C3N4 (I-42m): calculated and measured properties

Bulk modulus
- calculated, DFT (PBE): 371 GPa
- experiment: 383 GPa (single crystal, single-crystal XRD on decompression)